[DFT-PBE] metallic silver (Ag): lattice parameter a = 4.147 Å, ρ = 10.04 g/cc, avg. NN distance r_NN = 2.933 Å [observed: a = 4.09 Å (fcc, 300 K, derived from recommended density), density 10.5 g/cm³ (pure)]
[DFT-PBEsol] MgZn5O6 [Cm], -2% [100] uniaxial strain: average volume per atom = 11.8 A^3/atom
[PET-MAD-S 1.6 (machine-learned potential)] Nb6AsP5 [Cm], +2% [001] uniaxial strain: average volume per atom = 16.4 A^3/atom
[DFT (LDA)] Hf3ZrN4 [Pm-3m]: VRH Poisson's ratio = 0.252, longitudinal wave velocity of the polycrystalline aggregate = 6.553 km s⁻¹, polycrystalline transverse sound velocity = 3.774 km s⁻¹, elastic Debye temperature θ_D = 557.1 K
[SevenNet-l3i5+D3(BJ) (machine-learned potential)] HgZnS2 [R3m]: average volume per atom = 22.6 A^3/atom
[DFT-PBEsol] TaMoCo2 [Cmmm] (remark: doubtful: the k-mesh, or the interpolation on it, may be too coarse): density of states within about 0.2 eV of the Fermi energy = 0.934 states/eV per atom, average Fermi velocity = 3.947 10⁵ m/s
[DFT-PBE] HfTi4N5 [I4/m], -1.6% [100] uniaxial strain: lattice constant c = 4.339 Å, ρ = 7.316 g/cc, avg. NN distance r_NN = 2.102 Å, shortest center-to-vertex distance in the N coordination polyhedron = 2.073 Å, maximum first-shell N–neighbour separation r_max = 2.192 Å, average Poisson strain = 0.330 %
[DFT-PBE] OsRuAs4 [P2/m]: Hill shear modulus = 112.7 GPa, VRH-averaged elastic modulus E = 273.2 GPa, VRH Poisson's ratio = 0.212, longitudinal wave velocity of the polycrystalline aggregate = 5.709 km s⁻¹, polycrystalline transverse sound velocity = 3.450 km s⁻¹
[SevenNet-0 (machine-learned potential)] Cu2ZnSiO4 [P-3m1]: formation enthalpy = -1.06 eV atom⁻¹
[MACE-MPA-0 (machine-learned potential)] In2GaAlO6 [R3], -1.5% [1-100] uniaxial strain: average volume per atom = 10.9 A^3/atom
[rVV10] Sn4S2TeSe [Pm]: average volume per atom = 29.1 A^3/atom
[DFT-r2SCAN] Y2InGaSe6 [P-3m1]: formation enthalpy = -1.06 eV atom⁻¹
[DFT-r2SCAN] Cd3BiPAs2 [P-6m2]: lattice parameter a = 4.694 Å, lattice constant c = 11.16 Å, ρ = 5.669 g/cc, avg. NN distance r_NN = 2.631 Å
[DFT-PBE] V2NiGaN [P4/mmm]: density of states within about 0.2 eV of the Fermi energy = 0.566 states/eV per atom
[DFT-PBEsol] HAlO2 [Pmn2_1]: average volume per atom = 7.0 A^3/atom [observed: volume 7.05 Å³/atom (diffraction)]
[DFT-PBEsol] VNbO4 [P2_1/c], AFM, alternating (001) planes: density of states within about 0.4 eV of the Fermi energy = 0.575 states/eV per atom, maximum spin magnetic moment on a single atom = 1.219 Bohr magnetons